First-principles data

Formula	Symmetry	Case	Method	Remark	Result	experiment
GeSi3	R3m	at 1 GPa	Tersoff (force field)	-	lowest optical-branch frequency at the BZ center (negative for an imaginary mode) 144.1 cm-1	-
RuB2	Pmmn	+2% uniaxial strain along [001]	optB88-vdW	without LO-TO splitting	highest Γ-point phonon frequency 819 cm-1	-
Ga5AsSb4	I-4m2	+1% biaxial strain in the (110) plane	MACE-MPA-0 (machine-learned potential)	-	strain energy per atom 1.167 meV atom⁻¹; half-trace of the in-plane stress tensor (compression negative) 0.651 GPa	-
Si3Sb4	I-43d	-	PET-MAD-S 1.6 (machine-learned potential)	without LO-TO splitting	highest Γ-point phonon frequency 349 cm-1	-
H$_4$AsF	No. 186	-	PBE	doubtful	unit-cell edge length a 6.202 Å; c 9.940 Å	-
LiH$_2$N	No. 82	-	HSE06@PBE	-	computed E$_g$ 4.98 eV	-
Ni2In3	P-3m1	-1% biaxial strain in the (0001) plane	PET-OMat-S (machine-learned potential)	without LO-TO splitting	highest Γ-point phonon frequency 205 cm-1	-
WMo3Te8	Imm2	+1% uniaxial strain along [100]	PBE	doubtful: the k-points may have missed a band edge, or a crossing of bands	average electron effective mass 0.50 m_e	-
α′-CoFe	-	-	MACE-MPA-0 (machine-learned potential)	-	average volume per atom 11.7 Å3/atom	volume = 11.66 Å³/atom (diffraction)
ZrTi$_2$Cd$_2$Sn$_2$	No. 69	-	PBE	-	average volume per atom 20.7 Å3/atom	-
Be3AlPBi2	P-6m2	at 4 GPa	SevenNet-0 (machine-learned potential)	-	average volume per atom 18.9 Å3/atom	-
Mo$_6$GaBi	No. 200	-	PBE	-	computed E$_g$ 0.00 eV	-
PdPt$_3$Ge$_2$Si$_2$	No. 6	-	r2SCAN	-	electronic density of states near the Fermi level (within about 0.2 eV) 0.240 states/eV per atom	-
SnZnO2	P4mm	-	PBE+D3(BJ)	-	static ε$_r$ 13.0	-
In$_3$AlP$_2$As$_2$	No. 38	Amm2-type order, 42% pairs of dissimilar atoms	r2SCAN	-	average volume per atom 25.6 Å3/atom	-
ZnH2O2	-	sheet	PBEsol+U	-	lowest optical-branch frequency at the BZ center (negative for an imaginary mode) 234.9 cm-1	-
B2 NiGa	No. 221	-	r2SCAN	-	average volume per atom 11.9 Å3/atom	volume = 12.09 Å³/atom (diffraction)
HfSn$_2$SiO$_8$	No. 47	(001)-plane biaxial strain: -1%	r2SCAN	-	average volume per atom 11.0 Å3/atom	-
TaMoS$_2$Te$_2$	No. 156	pressure: 1 GPa	rev-vdW-DF2	-	average volume per atom 21.6 Å3/atom	-
MgSnP$_2$	No. 46	-	PET-OMat-S (machine-learned potential)	-	average volume per atom 22.0 Å3/atom	-
barium copper tin selenide	No. 40	(001)-plane biaxial strain: -3%	r2SCAN	-	computed E$_g$ 0.59 eV	unstrained BaCu2SnSe4 (orthorhombic, Ama2): band gap = 1.72 eV
α-quartz silicon(IV) oxide	No. 154	-	non-SCC DFTB (tight binding)	-	total-energy difference E − E_P6222 -3.51 meV atom⁻¹	-
MnFe$_2$CoNi$_8$	No. 25	-1.2% strain applied along the [010] axis	PBE	-	average volume per atom 11.2 Å3/atom	-
Nb4Ni3P8	P-4m2	-	SevenNet-l3i5 (machine-learned potential)	-	average volume per atom 13.8 Å3/atom	-
RuCo$_2$NiSi$_8$	No. 47	-	PBEsol	-	electronic density of states near the Fermi level (within about 0.4 eV) 0.338 states/eV per atom	-
GaBNAs	No. 187	+1% strain applied along the [11$\bar{2}$0] axis	PET-OMAD-S+D3(BJ) (machine-learned potential)	-	lowest optical-branch frequency at the BZ center (negative for an imaginary mode) 37.29 cm-1	-
Li$_2$BiNbO$_6$	No. 148	in the Li$_2$TaNbO$_6$ lattice	PW91	-	average electron effective mass 0.70 m_e	-
ordered ZnSe$_{0.5}$Te$_{0.5}$	No. 160	(0001)-plane biaxial strain: +1.5%	PBEsol	-	strain energy per atom 3.593 meV atom⁻¹; half-trace of the in-plane stress tensor (compression negative) 1.612 GPa	-
AlAg	No. 12	(100)-plane biaxial strain: -0.5%	PBE	-	electronic density of states near the Fermi level (within about 0.2 eV) 0.367 states/eV per atom; mean Fermi speed 9.302 10⁵ m/s; strain energy per atom 0.192 meV atom⁻¹; half-trace of the in-plane stress tensor (compression negative) -0.417 GPa	-
ScInN2	Cmmm	-	PET-OMat-S (machine-learned potential)	-	enthalpy of formation -0.81 eV/atom	-
CoAu$_2$Ag	No. 12	-	PBEsol	-	average volume per atom 15.5 Å3/atom	-
WNi$_2$Al	No. 225	-	EAM (force field)	-	isotropic shear modulus μ (Hill approximation) 48.48 GPa; Young's modulus E in the Hill approximation 131.4 GPa; second-order elastic constant C$_{11}$ 183.0 GPa; second-order elastic constant C$_{12}$ 135.6 GPa; second-order elastic constant C$_{44}$ 78.02 GPa; Hill-averaged Poisson ratio 0.355	-